SevenNet-l3i5 (machine-learned potential) gives a neutral Co-on-Fe antisite defect in Fe2Co3Ge in P-3m1, no. 164 (36 atoms per supercell, pure elements as reference) a defect formation energy of 0.51 eV.
r2SCAN+rVV10 gives the (001) face of namansilite (NaMnSi2O6) (10.4 Å thick) a surface formation energy of 1.53 J m⁻².
MACE-MPA-0+D3(BJ) (machine-learned potential) gives an O-for-S substitution in InSbS in C2/m, no. 12 (site fraction 1/12) a substitution energy E_sub of -0.96 eV.
r2SCAN+D3(BJ) predicts that a neutral vacancy on the I sublattice in YHBrI in R3m, no. 160 (28-atom supercell) has a net μ_spin per cell of 0.999 μB and a highest spin magnetic moment among all atomic sites of 0.142 μB.
HISS predicts that a Ni-for-Al substitution (6-fold site) in sillimanite (Al2SiO5) (site fraction 1/8) (remark: doubtful) has a calculated largest E_g near the Fermi energy of 2.954 eV. When undoped Al2SiO5 (Pnma) is measured, the band gap is 9.1 eV (single crystal, XPS valence edge plus core-level electron energy loss onset).
PET-OMAD-S (machine-learned potential) predicts that Ta3Nb4N7 in I4/mmm, no. 139 has an incompressibility of 308 GPa.
PBEsol predicts that Lu2PdCu in Pmc2_1, no. 26 has an electronic DOS in a window of about ±0.4 eV centered on the Fermi energy of 0.606 states/eV per atom, a Hill-averaged shear modulus G_H of 33.25 GPa, a VRH Young's modulus of 89.21 GPa, a highest Γ-point phonon frequency of the simulation cell of 168.4 cm^-1, a Hill-averaged Poisson ratio of 0.341 and a speed of sound (longitudinal, polycrystalline) of 3.562 km/s.
HSE06 gives the Rb2GeClBr3 (100) surface in Immm, no. 71 (12.9 Å thick) a calculated band-gap energy of 2.14 eV.
MACE-MPA-0 (machine-learned potential) predicts that the (110) surface of Mn2Ta2O7 in C2/m (10.5 Å film) (remark: not the ground state) has a surface formation energy of 0.78 J m⁻².
HSE03 predicts that the Ta3Nb3Pt2 (10-10) surface in R32, no. 155 (6.3 Å thick) has a workfunction of 4.01 eV.
optPBE-vdW predicts that the (10-10) surface of Au2Cu3In in P-62m (12.7 Å film) has a calculated band-gap energy of 0.00 eV.
r2SCAN predicts that Se substituting for Te (site 3 of 4) in Mg3Cd3S2Te4 in P1 (1 in 12) has a substitution energy E_sub of -0.53 eV.
PBEsol gives a slab model of the (100) surface of TaIr2Ga (thickness ≈ 8 Å, indexed as {110} in the underlying tetragonal cell) (remark: doubtful) an electronic DOS in a window of about ±0.2 eV centered on the Fermi energy of 0.650 states/eV per atom.
PET-OMat-S (machine-learned potential) gives a Fe-for-Co substitution (8-fold site) in MnCo3Ga4 in P4/mmm, no. 123 (site fraction 1/12) a substitution energy E_sub of 0.39 eV.
HSE06 predicts that a slab model of the (100) surface of LaPdGe2Si (thickness ≈ 11 Å, indices referred to the ordered cell, Y substituted for the outermost La) has a workfunction of 4.22 eV.
HISS predicts that the MgScZnIn (110) surface in F-43m, no. 216 (16.8 Å thick) has a workfunction of 4.22 eV.
PBEsol predicts that a K-for-Rb substitution in RbUO3 in Pm-3m, no. 221 (site fraction 1/8) has a net μ_spin per cell of 8 μB and a highest spin magnetic moment among all atomic sites of 0.849 μB.
HISS+SOC predicts that the (100) surface of Sr2Ti2AsSbOF2 in I4mm (4.0 Å film) (remark: doubtful: this k-mesh is coarse for a metal) has an E_vac − E_VBM of 3.71 eV.
r2SCAN predicts that Ga8As3PSb4 in R-3m, no. 166 has a cell volume per atom of 21.0 Å3/atom.
PBEsol+D3(BJ) predicts that As2SSe2 in R-3m has an elastic modulus C44 of 43.89 GPa and a Hill-averaged Poisson ratio of 0.229.
SCAN+rVV10 gives an atomically thin sheet of Bi2Sb2S3Te3 an electron affinity χ of 5.01 eV.
PET-MAD-S 1.6 (machine-learned potential) predicts that a neutral Ta-on-Al antisite in TaCu2Al in P4mm (32-atom cell, from the pure elements) has a defect formation energy of 1.02 eV.
PBEsol gives the InGa4Al (100) surface in C2/m, no. 12 (10.2 Å thick) (remark: doubtful) an electronic DOS in a window of about ±0.2 eV centered on the Fermi energy of 0.377 states/eV per atom.
r2SCAN+rVV10 gives Ag4TiSiTe6 in Cm, no. 8 a calculated band-gap energy of 0.27 eV.
HSE12s gives the AgCu4 (101) surface in P4/nmm, no. 129 (10.7 Å thick) a workfunction of 4.21 eV.
r2SCAN predicts that the CsCl-type ScIr (110) surface (6.8 Å thick) has an average nearest-neighbour interatomic distance of 2.734 Å, a film thickness t from the outermost nuclear positions of 4.646 Å and a minimum nearest-neighbour distance of 2.682 Å.
LDA gives Nb substituting for Ta in ZrTaS2Te2 in P3m1 (1 in 4) (remark: doubtful: it includes the strain energy of another functional's geometry) a substitution energy E_sub of -0.20 eV.
PBEsol predicts that Cu4PtAg4 in I4/mmm, no. 139 (remark: doubtful: the cell and its end members may not have kept one structure) has a ΔE_mix vs. I4/mmm Pt5Ag4 and I4/mmm Cu5Ag4 of -34.94 meV/atom.
r2SCAN predicts that the SrMgAl4 (10-10) surface in P6/mmm, no. 191 (12.0 Å thick) has a surface formation energy of 1.02 J m⁻².
MACE-MPA-0 (machine-learned potential) gives a Bi-for-Fe substitution in iron indium selenide in I-4, no. 82 (site fraction 1/5) a substitution energy E_sub of 0.28 eV.
HSE06 gives a Hg-for-Cd substitution (site 2 of 3) in Cd3PI3 in Pm, no. 6 (site fraction 1/12) a calculated largest E_g near the Fermi energy of 2.168 eV and a calculated energy of the lowest unoccupied state relative to the highest occupied state of 2.168 eV.
PET-OMAD-S (machine-learned potential) predicts that a Sb-for-Ge substitution (site 2 of 5) in Ge5Si2C9 in P1, no. 1 (site fraction 1/15) has a substitution energy E_sub of 1.57 eV.